Within r2SCAN meta-GGA, Ni$_{6}$MnMo in P-6m2 is found to have a density of states within about 0.2 eV of the Fermi energy of 0.809 states/eV per atom, a degree of spin polarisation around E$_{F}$ of 20.54 % and a max. atomic spin moment m$_{s}$ of 3.789 Bohr magnetons.

Within EAM (force field), Ni$_{3}$Co$_{4}$Pt in Pmm2 (+2% biaxial strain in the (010) plane) is found to have an elastic strain energy of 3.753 meV/atom and a mean in-plane normal stress in the tension-positive convention of 2.463 GPa.

L21 SnCo$_{2}$Mn was studied in rSCAN, where its magnetization M equals 1.29 μ_B/atom. Measurements on SnCo2Mn (Fm-3m) find a saturation moment per atom of 1.225 μB (polycrystal, 4.2 K, magnetisation at 70 kOe).

Sn$_{3}$TiSSe$_{7}$ in P3m1 was studied in rVV10, where its ΔE$_{f}$ equals -0.49 eV atom⁻¹.